Computed values

Calculations on CsHgSbCl6 (P312) with HSE06 yield a calculated minimum direct band gap of 3.612 eV.
Calculations on beta-cristobalite silicon(IV) oxide (I$\bar{4}$2d) (+2.25% shear strain between [100] and [001]) with HSE06 yield a calculated minimum direct band gap of 7.575 eV, a strain energy E$_s$ of 0.672 meV atom⁻¹ and a shear stress τ of 0.648 GPa. When unstrained SiO2 (P42/mnm) is measured, the optical gap is 8.75 eV (single crystal, 290 K, optical absorption threshold).
Calculations on CsAgCdS$_2$ (I$\bar{4}$m2) with HSE06 yield a calculated minimum direct band gap of 2.048 eV and an optical transition energy (median) of 7.085 eV. In the lab, CsAgCdS2 (alloy, I4/mmm) shows a band gap of 2.42 eV (diffuse reflectance).
Calculations on C$_4$H$_6$O$_2$S$_2$ (P$\bar{1}$) with r²SCAN0 yield a calculated minimum direct band gap of 4.863 eV.
With PBEsol+D3(BJ), we obtain for Ba2Si3O8 (P21) (+1.5% biaxial strain in the (001) plane) a calculated minimum direct band gap of 4.661 eV.
With GLLB-SC, we obtain for a 2D slab of InSiTe$_3$ (+1.5% biaxial strain in its plane) a calculated minimum direct band gap of 1.604 eV.
With GW (G0W0 from HSE06), we obtain for NaP$_3$O$_8$ (C2/m) a calculated minimum direct band gap of 9.017 eV.
With BEEF-vdW, we obtain for C$_5$H$_3$At$_2$N (Fmm2) a calculated minimum direct band gap of 3.116 eV.
With HISS+SOC, we obtain for InSiGe$_2$C$_3$N (Pm) (on the lattice of GaSiGe2C3N) a calculated minimum direct band gap of 4.456 eV and a reciprocal of the direction-averaged inverse hole effective mass of 0.560 mₑ.
With TPSSh, we obtain for Tl$_2$GeSe$_3$ (P$\bar{1}$) (+1.5% biaxial strain in the (001) plane) a calculated minimum direct band gap of 1.978 eV. When unstrained Tl2GeSe3 (triclinic, P-1) is measured, the band gap is 1.7 eV.
Calculations on Ge$_7$S$_2$SeTe$_4$ (R3m) (+0.8% biaxial strain in the (0001) plane) with PBEsol yield a calculated minimum direct band gap of 0.385 eV.
Calculations on Ag$_6$SO$_6$ (R$\bar{3}$) with PBEsol yield a calculated minimum direct band gap of 0.639 eV.